InTaO<sub>4</sub> (indium orthotantalate) [C2/m, monoclinic] was studied in r2SCAN, where its static ε<sub>r</sub> equals 14.4. Within SevenNet-l3i5 (machine-learned potential), SrBiO3 [R-3] is found to have a ΔE<sub>f</sub> of -1.82 eV atom⁻¹. Within r2SCAN, TiS (titanium(II) sulfide) [P-6m2, hexagonal] (remark: without LO-TO splitting) is found to have a highest-frequency Γ mode without LO–TO splitting of 377 cm^-1. Within LDA, Al<sub>2</sub>In<sub>3</sub>P<sub>3</sub>Sb<sub>2</sub> [R3m, rhombohedral] (sheared by +1.5% between the [11-20] and [0001] axes) is found to have a ΔE vs. the undeformed cell of 0.496 meV per atom and a shear stress of 0.406 GPa. ZrSe3 [P21/m] was studied in r2SCAN+rVV10, where its theoretical band-gap energy equals 0.60 eV. Measurements on it find an optical gap of 1.25 eV (ZrSe3 type). Within r2SCAN, GaTiSi [Cmcm, orthorhombic] (under biaxial strain of -2.4% in the (001) plane) is found to have a N(E) within ~0.2 eV of E<sub>F</sub> of 0.464 states/eV per atom, a ΔE vs. the undeformed cell of 13.38 meV per atom and an average of the two in-plane principal stresses (tension taken as positive) of -6.433 GPa. AlIrRuHf [F-43m, cubic] was studied in PBEsol, where its volume equals 15.0 Å3/atom. W<sub>2</sub>Ta<sub>2</sub>S<sub>7</sub>Se [P3m1, trigonal] was studied in rVV10, where its stiffness matrix element C33 equals 54.72 GPa, its stiffness matrix element C44 equals 15.12 GPa and its isotropic Poisson ratio (VRH) equals 0.231. Bi<sub>2</sub>Au<sub>2</sub>Ba [P2<sub>1</sub>/m, monoclinic] was studied in PET-OMat-S (machine-learned potential) (remark: without LO-TO splitting), where its highest-frequency Γ mode without LO–TO splitting equals 115 cm^-1. LiAuTe2 [P3m1] was studied in LDA, where its volume equals 26.7 Å3/atom. CoMnLaGe<sub>2</sub> [I-4m2, tetragonal] was studied in HSEsol (remark: doubtful), where its excess enthalpy over a mechanical mixture of I4/mmm LaMn<sub>2</sub>Ge<sub>2</sub> and I4/mmm LaCo<sub>2</sub>Ge<sub>2</sub> equals -59.79 meV per atom. AlBAs2 [Pmn21] was studied in PBEsol, where its volume equals 17.8 Å3/atom. Within GFN1-xTB (tight binding), ordered Ge<sub>0.125</sub>Si<sub>0.875</sub> [I-42m, tetragonal] (under biaxial strain of +1% in the (001) plane) is found to have a ΔE vs. the undeformed cell of 1.752 meV per atom and an average of the two in-plane principal stresses (tension taken as positive) of 1.244 GPa. Al<sub>2</sub>In<sub>2</sub>PSb<sub>3</sub> [Pmm2, orthorhombic] was studied in PET-OMat-S (machine-learned potential), where its bulk modulus B<sub>0</sub> equals 47 GPa. Within r2SCAN, ordered NiSe<sub>0.25</sub>Te<sub>0.75</sub> [R3m, rhombohedral] is found to have a ΔE<sub>f</sub> of -0.11 eV atom⁻¹. Fe2Co [Fd-3m] was studied in PBEsol (remark: without LO-TO splitting), where its highest-frequency Γ mode without LO–TO splitting equals 481 cm^-1. Within HSEsol, MgCdSe2 [P-4m2] (-3.6% biaxial strain in the (001) plane) is found to have a theoretical band-gap energy of 2.30 eV. NaCl-type zinc telluride was studied in AM05, where its N(E) within ~0.2 eV of E<sub>F</sub> equals 0.489 states/eV per atom and its mean magnitude of the group velocity on the Fermi surface equals 6.349 10⁵ m/s. Within HSE06, Sn<sub>3</sub>Ta<sub>4</sub>Sc<sub>4</sub>Ge [I4mm, tetragonal] is found to have a theoretical band-gap energy of 0.00 eV. In<sub>2</sub>AuSrGe [I4mm, tetragonal] was studied in LDA, where its lowest zone-centre optic mode frequency (negative when imaginary) equals 48.86 cm^-1. Within rVV10, Ti<sub>2</sub>ZrTe<sub>6</sub> [P-31m, trigonal] is found to have a lowest zone-centre optic mode frequency (negative when imaginary) of 70.77 cm^-1. ordered Ba<sub>0.75</sub>Sr<sub>0.25</sub> [P-6m2, hexagonal] was studied in LDA, where its volume equals 51.9 Å3/atom. Within r2SCAN, Zn<sub>4</sub>SnSe<sub>5</sub> [I-4m2, tetragonal] is found to have a volume of 25.2 Å3/atom. Within PBEsol+D3(BJ), Ba<sub>2</sub>C<sub>3</sub> [Pnnm, orthorhombic] is found to have a reciprocal of the direction-averaged inverse hole effective mass of 1.016 m0. Within PBEsol, Zn<sub>3</sub>BeTe<sub>4</sub> [I-42m, tetragonal] (under biaxial strain of -2% in the (001) plane) is found to have a static ε<sub>r</sub> of 10.7. Al2CO [I-42d] was studied in PBEsol, where its lowest zone-centre optic mode frequency (negative when imaginary) equals 265.2 cm^-1, its ⟨ε<sub>∞</sub>⟩ equals 5.718, its lattice thermal conductivity (κ<sub>xx</sub> + κ<sub>yy</sub> + κ<sub>zz</sub>)/3 at 300 K equals 43.11 W/mK, its basal-plane (⊥ c) lattice thermal conductivity at T = 300 K equals 40.89 W/mK, its κ<sub>L</sub>,c(300 K) equals 47.54 W/mK and its isotropic average of the lattice thermal conductivity tensor at 300 K in the absence of isotopic disorder equals 43.17 W/mK. CaCdO2 [P3_121, trigonal] (in the unit cell of SrCdO2) was studied in HSE06, where its theoretical E<sub>g</sub> (direct) equals 2.679 eV. Experimentally, unstrained Cd0.5Ca0.5O (alloy, Fm-3m) has an optical gap of 2.83 eV. BiBaNa [P4/nmm, tetragonal] was studied in vdW-DF3-opt2, where its reciprocal of the direction-averaged inverse hole effective mass equals 0.231 m0. Within r2SCAN+D3(BJ), MgCd2HgTe4 [P-42m] is found to have a volume of 34.3 Å3/atom. YLiSSe [R3m, rhombohedral] was studied in MACE-MPA-0 (machine-learned potential), where its bulk modulus B<sub>0</sub> equals 42 GPa. MAX-phase AlTi<sub>2</sub>N (under biaxial strain of -0.5% in the (0001) plane) was studied in HSE06 (remark: without LO-TO splitting), where its highest-frequency Γ mode without LO–TO splitting equals 625 cm^-1. Within rVV10, Hf2S3Se [C2/m] is found to have a reciprocal of the direction-averaged inverse hole effective mass of 0.327 m0, a Hill-averaged shear modulus G<sub>H</sub> of 17.21 GPa, a VRH Young's modulus of 44.54 GPa and an isotropic Poisson ratio (VRH) of 0.294.